First-principles data

Formula & Space group & Case & Method & Remark & Result & experimental value \\
\hline
Ga$_{3}$Ag$_{2}$ & P$\bar{3}$m1 & - & SCAN & - & density of states within about 0.2 eV of the Fermi level 0.345 states/eV per atom & - \\
Ti2Mo & P-3m1 & on the lattice of W2Mo & PBE & - & density of states within about 0.2 eV of the Fermi level 1.383 states/eV per atom; mean Fermi velocity 2.693 10⁵ m/s & - \\
MgZnO2 & P4/mmm & - & PBE & - & mean electron mass 0.24 electron masses & - \\
calcite-type ScBO3 & R-3c & - & PET-OMAD-S (machine-learned potential) & - & elastic constant C44 72.47 GPa; Poisson's ratio (Hill average) 0.299; longitudinal speed of sound in a polycrystal 8.821 km/s; transverse speed of sound in a polycrystal 4.723 km/s; elastic Debye temperature 730.3 K & - \\
InP & - & (111)-plane biaxial strain: +1.5% & PBEsol & - & bulk modulus 61 GPa & unstrained InP (zincblende, F-43m): bulk modulus = 71.1 GPa (single crystal, 300 K, from measured elastic constants, ultrasonic wave velocities) \\
ordered Hf$_{0.5}$Zr$_{0.5}$NbN$_{2}$ & P$\bar{6}$m2 & - & r²SCAN & without LO-TO splitting & top optical phonon 643 cm⁻¹ & - \\
Ru$_{2}$TaTi & P4/mmm & - & r²SCAN & - & resistivity times mean free path, ρλ (in the basal plane) 11.16 10⁻¹⁶ Ω m²; resistivity times mean free path, ρλ (along c) 10.18 10⁻¹⁶ Ω m² & - \\
ordered AlP$_{0.5}$Sb$_{0.5}$ & P$\bar{4}$m2 & [110] axis strained uniaxially by -1.2% & PBEsol & without LO-TO splitting & top optical phonon 386 cm⁻¹ & - \\
zinc-blende BP & F-43m & at 20 GPa & PBEsol & - & lattice constant a 4.375 Å; density 3.315 g/cm³; mean distance to the nearest neighbour 1.894 Å; shortest distance from B to its first shell of neighbours 1.894 Å; longest distance from B to its first shell of neighbours 1.894 Å; change in volume -9.359 % & BP (sphalerite, F-43m) at ambient pressure: density = 2.97 g/cm³ (theoretical (X-ray) density); BP (zinc blende, F-43m) at ambient pressure: a = 4.538 Å (single crystal, 100 K, single-crystal XRD) \\
CuNa$_{2}$KO$_{2}$ & I4mm & 8 GPa & PBEsol & - & lowest optical phonon at the zone centre (negative if imaginary) 125.8 cm⁻¹ & - \\
Li$_{3}$As & P6$_{3}$/mmc & fixed Li$_{3}$P cell & r²SCAN & - & hole mass (harmonic mean over directions) 0.579 m_e & - \\
Zn$_{2}$CaSb$_{2}$ & P$\bar{3}$m1 & (0001)-plane biaxial strain: +2% & PBEsol & - & energy relative to the unstrained cell 6.343 meV/atom; mean in-plane stress, positive in tension 2.020 GPa & - \\
Cu$_{3}$Pt & P$\bar{6}$m2 & - & PBEsol & - & energy of formation -0.04 eV per atom & Cu3Pt (Pm-3m): formation enthalpy = -43.19 kJ/mol (powder, direct synthesis calorimetry) \\
hexagonal ReB2 & P63/mmc & -1% uniaxial strain along [0001] & PBEsol & - & resistivity at 300 K 5.6 μΩ cm & - \\
CdTe & - & 1 GPa & PBEsol & - & calculated band gap 0.71 eV & CdTe (cubic, F-43m) at ambient pressure: band gap = 1.45 eV \\
AlB2-type LuB$_{2}$ & P6/mmm & - & PET-OMAD-S (machine-learned potential) & without LO-TO splitting & top optical phonon 713 cm⁻¹ & - \\